| Crystal | Symmetry | Case | experiment | Method | Remark | Volume [Å³/atom] |
|---|---|---|---|---|---|---|
| Cs4Bi3SbN4 | Cm | - | - | DFT-HSE06 | doubtful: it relaxed to a cell whose proportions differ from the given one's by over 8% | 42.3 |
| RaAuOF | P4/nmm | - | - | PET-MAD-S 1.6 (machine-learned potential) | doubtful: it relaxed to a cell whose proportions differ from the given one's by over 8% | 18.2 |
| Rb2LiOCl | P4/mmm | - | - | MS0 | - | 24.1 |
| Fe4Co5 | I4/mmm | - | - | DFT-PBEsol | - | 10.8 |
| InGa2Sn | P4/mmm | - | - | DFT-HSE06 | - | 23.0 |
| GaAl3N3As | Cm | at 8 GPa | - | DFT-r2SCAN | - | 12.6 |
| Ir2NiAgAl4 | Cmmm | - | - | AM05 | - | 13.5 |
| Si2S3O | C2 | - | - | PET-OMAD-S (machine-learned potential) | - | 20.3 |
| InAlSTe | Pm | +1% biaxial strain in the (001) plane | - | PET-OMAD-S+D3(BJ) (machine-learned potential) | - | 23.8 |
| TiFeNiAl | F-43m | +4.5% biaxial strain in the (001) plane | - | PET-OMat-S (machine-learned potential) | - | 13.1 |
| HfCuZn4 | P6/mmm | - | - | DFT-r2SCAN | - | 14.8 |
| Sr3Ti2ZrO9 | P-3m1 | - | - | DFT-HSE06 | - | 12.6 |
| InGa2BSb4 | Pm | +2% equibiaxial strain in (001) | - | DFT-r2SCAN | - | 28.3 |
| LuAuGe | P6_3mc | - | volume 19.68 Å³/atom (diffraction) | DFT-r2SCAN | - | 19.9 |
| Hf3MoCN3 | Pm-3m | - | - | DFT-PBEsol | - | 11.3 |
| Sr2BaPbTe4 | P2/m | - | - | PET-OMAD-S (machine-learned potential) | - | 37.1 |